Computed values

face-centered cubic cobalt metal by WC+SOC → DOS within ~0.2 eV of E_F 1.198 states/eV per atom, Fermi velocity averaged over the Fermi surface 3.615 10⁵ m/s, maximum site-projected spin moment 1.715 μB; vs measured: Co (cubic close-packed (fcc), nanocrystalline, Fm-3m): ordered moment = 1.8 μB (film, 21.6 nm, for Co, 300 K, SQUID magnetometry)
Sr2Ti2Sb2OF2 in I4/mmm by RPBE → volume 21 Å³ per atom
tolbachite (cupric chloride) by PBE+D4 → volume 22 Å³ per atom; vs measured: volume = 21.92 Å³/atom (diffraction)
SnSi3O8 in R3m by PBE → volume 20 Å³ per atom